DFT results

tricalcium diantimonide (Ca3Sb2) [No. 167] was studied in a learned potential, on a structure that the potential relaxed and DFT didn't, where its volume of the MLFF-optimized structure without DFT optimization equals 36.62 A^3/atom, its MLFF formation energy E_form of the MLFF-optimised structure without DFT re-optimisation equals -1.051 eV/atom and its energy relative to competing phases from a machine-learning potential, on a geometry optimized with the potential but not with DFT equals 96 meV atom⁻¹. Experimentally, Ca3Sb2 (phase not stated) has a formation enthalpy of -174 kcal/mol, or -1.51 eV/atom (298 K).

Within a learned potential, on a structure that the potential relaxed and DFT didn't, MoSnTi2 [No. 216] is found to have a volume of the MLFF-optimized structure without DFT optimization of 17.07 A^3/atom, a MLFF formation energy E_form of the MLFF-optimised structure without DFT re-optimisation of -0.135 eV/atom and an energy relative to competing phases from a machine-learning potential, on a geometry optimized with the potential but not with DFT of 226 meV atom⁻¹.

Within a learned potential, on a structure that the potential relaxed and DFT didn't, magnesium scandium sulfide (MgSc2S4) [No. 74] is found to have a volume of the MLFF-optimized structure without DFT optimization of 19.80 A^3/atom, a MLFF formation energy E_form of the MLFF-optimised structure without DFT re-optimisation of -2.036 eV/atom and an energy relative to competing phases from a machine-learning potential, on a geometry optimized with the potential but not with DFT of 44 meV atom⁻¹. Experiment gives MgSc2S4 (Fd-3m) a volume of 21.43 Å³/atom (diffraction).

BiRh3S6 [No. 3] was studied in a learned potential, on a structure that the potential relaxed and DFT didn't, where its volume of the MLFF-optimized structure without DFT optimization equals 18.34 A^3/atom, its MLFF formation energy E_form of the MLFF-optimised structure without DFT re-optimisation equals -0.480 eV/atom and its energy relative to competing phases from a machine-learning potential, on a geometry optimized with the potential but not with DFT equals 44 meV atom⁻¹.

O6Sc2Sr3 [No. 167] was studied in a learned potential, on a structure that the potential relaxed and DFT didn't, where its volume of the MLFF-optimized structure without DFT optimization equals 14.09 A^3/atom, its MLFF formation energy E_form of the MLFF-optimised structure without DFT re-optimisation equals -3.477 eV/atom and its energy relative to competing phases from a machine-learning potential, on a geometry optimized with the potential but not with DFT equals 37 meV atom⁻¹.

Hf2MgO5 [No. 15] was studied in a learned potential, on a structure that the potential relaxed and DFT didn't, where its volume of the MLFF-optimized structure without DFT optimization equals 11.41 A^3/atom, its MLFF formation energy E_form of the MLFF-optimised structure without DFT re-optimisation equals -3.523 eV/atom and its energy relative to competing phases from a machine-learning potential, on a geometry optimized with the potential but not with DFT equals 188 meV atom⁻¹.

Li5AsO [Ama2] was studied in a learned potential, on a structure that the potential relaxed and DFT didn't, where its volume of the MLFF-optimized structure without DFT optimization equals 12.21 A^3/atom, its MLFF formation energy E_form of the MLFF-optimised structure without DFT re-optimisation equals -1.329 eV/atom and its energy relative to competing phases from a machine-learning potential, on a geometry optimized with the potential but not with DFT equals 40 meV atom⁻¹.

BInS6Si2 [No. 1] was studied in a learned potential, on a structure that the potential relaxed and DFT didn't, where its volume of the MLFF-optimized structure without DFT optimization equals 19.97 A^3/atom, its MLFF formation energy E_form of the MLFF-optimised structure without DFT re-optimisation equals -0.667 eV/atom and its energy relative to competing phases from a machine-learning potential, on a geometry optimized with the potential but not with DFT equals 55 meV atom⁻¹.